First-principles data

| Formula | Symmetry | System | Functional | Remark | Result | measured |
|---|---|---|---|---|---|---|
| CuLi3O3 | P42/mnm | - | PBE | doubtful | calculated energy band gap 1.12 eV | CuLi3O3 (phase not stated): band gap 0.88 eV (298 K, n-type) |
| Al2ScLuO6 | Fm-3m | - | PBE | - | ΔH_f -2.97 eV per atom | - |
| MoReSe4 | - | isolated sheet | r2SCAN | - | average nearest-neighbor distance 2.510 angstrom; vertical height h between the lowest and highest atoms 3.507 angstrom; a-axis length 3.262 angstrom; b-axis lattice constant 5.796 angstrom; mean distance d_avg of the 6 nearest atoms from the Re site 2.518 angstrom | - |
| Mg2AsI | R3m | +1.5% uniaxial strain along [11-20] | PBEsol | - | calculated E_g^dir 0.600 eV | - |
| cubic aluminum arsenide | - | biaxially strained by -4.5% in the (110) plane | GW (G0W0 from LDA) | - | calculated energy band gap 1.05 eV | unstrained AlAs (F-43m): band gap 2.16 eV (298 K) |
| In3GaAs3Sb | Amm2 | - | HSE06 | doubtful: the step to a band edge, which was taken from another method's bands, may not hold here | calculated energy band gap 0.00 eV | - |
| PdCu3As2 | P-4m2 | - | MACE-MPA-0 (machine-learned potential) | - | average volume per atom 15.0 Å³/atom | - |
| GaYN2 | R-3m | - | optB88-vdW | - | average volume per atom 12.3 Å³/atom | - |
| wurtzite aluminum nitride | - | - | RPBE+D3 | - | lowest ω_opt(Γ) (< 0 if imaginary) 234.8 cm⁻¹ | - |
| palladium (Pd) | Fm-3m | biaxially strained by +2% in the (001) plane | PBE | - | average DOS within approximately ±0.2 eV of the Fermi level 2.214 states/eV per atom; average v_F 2.823 10⁵ m/s; strain energy 4.530 meV atom⁻¹; mean in-plane normal stress in the tension-positive convention 2.217 GPa | - |
| NiCo3Si4 | R3 | +3% strain applied along the [1-100] axis | LDA | - | calculated energy band gap 0.00 eV | - |
| Al3P2As | P3m1 | uniaxial [0001] strain of +1.5%, laterally clamped | GW (G0W0 from PBE) | - | calculated energy band gap 1.91 eV | - |
| PtNbS4 | - | isolated sheet, under an in-plane biaxial strain of +2.4% | PBEsol | doubtful: the average over energy may be far from the value at the Fermi level itself, and can even change the other way | average DOS within approximately ±0.2 eV of the Fermi level 0.579 states/eV per atom | - |
| Fe2Ni | P-3m1 | - | LDA | - | average DOS within approximately ±0.2 eV of the Fermi level 1.365 states/eV per atom; average v_F 2.446 10⁵ m/s; spin polarization ratio near the Fermi energy -10.06 %; maximum local spin moment 2.228 μB | - |
| AuHgSn8 | C222 | +0.8% uniaxial strain along [100] | PBE | - | distance from mercury to the furthest atom in its first coordination sphere 3.106 angstrom | - |
| indium monoselenide (InSe) | - | isolated sheet, under an in-plane biaxial strain of +2% | LDA | - | calculated E_g^dir 1.017 eV | - |
| AlNbTiC | P-3m1 | (0001)-plane biaxial strain: +1.5%, cell clamped out of plane | PET-MAD-S 1.6 (machine-learned potential) | - | strain energy 7.317 meV atom⁻¹; mean in-plane normal stress in the tension-positive convention 5.312 GPa | - |
| rock-salt potassium chloride | - | - | PBEsol+SOC | - | average volume per atom 30.5 Å³/atom | volume 31.08 Å³/atom (298 K, diffraction) |
| AlGaInP3 | P3m1 | biaxially strained by +3% in the (0001) plane | GFN1-xTB (tight binding) | - | average volume per atom 24.1 Å³/atom | - |
| titanium dioxide (TiO2) | P3221 | biaxially strained by +1.6% in the (0001) plane | PET-OMAD-S (machine-learned potential) | - | strain energy 1.990 meV atom⁻¹; mean in-plane normal stress in the tension-positive convention 1.067 GPa | - |
| CuAl | P-6m2 | biaxially strained by +0.8% in the (0001) plane | LDA | - | strain perpendicular to the (0001) plane -0.523 % | - |
| TaZrHfN3 | P3m1 | at 10 GPa | r2SCAN | - | average DOS within approximately ±0.4 eV of the Fermi level 0.337 states/eV per atom | - |
| Cd2PI | R3m | - | PBE+D2 | doubtful: it includes the strain energy of another functional's geometry | ΔH_f -0.21 eV per atom | - |
| ZrGeSi2O8 | C2 | - | SevenNet-l3i5+D3(BJ) (machine-learned potential) | - | bulk elastic modulus 10 GPa | - |
| Zr4HfS5Se5 | P3m1 | - | LDA | doubtful: it includes the strain energy of another functional's geometry | ΔH_f -1.51 eV per atom | - |
| B1 silver chloride | - | - | PBEsol | - | mean electronic dielectric constant ε_∞ 5.470; long-wavelength index of refraction (isotropic average) 2.339; Δn (n_e − n_o) 0.000 | electronic permittivity 3.97 (low temperature), refractive index 2 (rounded) |
| H2SnWO6 | R-3 | - | PET-OMAD-S (machine-learned potential) | - | lowest ω_opt(Γ) (< 0 if imaginary) -1367 cm⁻¹ | - |
| Sb2Te3 | - | sheet, +1% uniaxial strain in its plane, at right angles to a shortest lattice vector | LDA | - | a-axis length 4.188 angstrom; b-axis lattice constant 10.46 angstrom; average nearest-neighbor distance 2.894 angstrom; vertical height h between the lowest and highest atoms 6.393 angstrom; shortest bond length from Sb to its first coordination sphere 2.831 angstrom; distance from antimony to the furthest atom in its first coordination sphere 3.281 angstrom | - |
| InGa3Se3S | P3m1 | - | PET-OMat-S+D3(BJ) (machine-learned potential) | - | ΔH_f -0.55 eV per atom | - |
| L12 Pt3Y | - | - | PBEsol | - | bulk elastic modulus 197 GPa | - |
| rutile tin dioxide | - | biaxially strained by -1.6% in the (001) plane | rigid-ion Morse (force field) | - | lowest ω_opt(Γ) (< 0 if imaginary) 153.8 cm⁻¹ | - |
| LuIn2GaO6 | P-6m2 | - | MACE-MPA-0 (machine-learned potential) | without LO-TO splitting | ω_max(Γ) 637 cm⁻¹ | - |